First-principles data

Crystal; Symmetry; Functional; Result; experimental value
MgO4Tl2; Fd-3m, no. 227; HSE; theoretical min. direct gap 1.70 eV; -
HfN8Si5; Cmc21, no. 36; HSE; "theoretical min. direct gap 3.83 eV; theoretical SOC-corrected band gap 3.70 eV; density 4.60 g/cm^3; energy above the lowest-energy combination of other phases 62 meV/atom"; -
wurtzite cadmium monoxide; -; HSE; theoretical min. direct gap 1.11 eV; CdO (Fm-3m): smallest direct gap = 2.22 eV (polycrystal, optical, degenerate n-type, annealed at 800 C, Burstein shifted, photocurrent spectroscopy)
P-phase sodium metaniobate; -; HSE; theoretical min. direct gap 3.87 eV; smallest direct gap = 4.45 eV (295 K, spectroscopic ellipsometry)
Cu(NO3)2; Cmc21; r²SCAN+U+rVV10; theoretical min. direct gap 2.19 eV; -
BaMoO6RbSc; F-43m, no. 216; r²SCAN; theoretical min. direct gap 2.08 eV; -
In3TaO7; P-1; HSEsol; "theoretical min. direct gap 4.41 eV; theoretical SOC-corrected band gap 4.27 eV; density 8.05 g/cm^3; energy above the lowest-energy combination of other phases 87 meV/atom"; -
PdPt3S4Sn4; P1, no. 1; HSE; "theoretical min. direct gap 1.02 eV; theoretical SOC-corrected band gap 0.83 eV"; -
AlTaO4 (aluminum orthotantalate); C2/m, no. 12; HSE; "theoretical min. direct gap 6.11 eV; theoretical SOC-corrected band gap 5.78 eV"; -
O3RaTh; Pm-3m, no. 221; HSE; theoretical min. direct gap 4.37 eV; -
Hf4KN9Nb2; C2, no. 5; revTPSS; theoretical min. direct gap 2.44 eV; -
Sb8Se9S3; P-1; HSE; theoretical min. direct gap 1.57 eV; -
HgO2Sr; R-3m, no. 166; HSE; "theoretical min. direct gap 4.26 eV; theoretical SOC-corrected band gap 3.98 eV; density 6.52 g/cm^3; energy above the lowest-energy combination of other phases -193 meV/atom"; -
Ga2SiSe5; C2221; HSE; theoretical min. direct gap 1.89 eV; -
Bi2O3; P-1; HSE; theoretical min. direct gap 2.96 eV; Bi2O3 (β, tetragonal, P-421c): band gap = 2.58 eV
Bi2Ca5Se2; C2/m, no. 12; HSE; "theoretical min. direct gap 0.47 eV; theoretical SOC-corrected band gap 0.15 eV"; -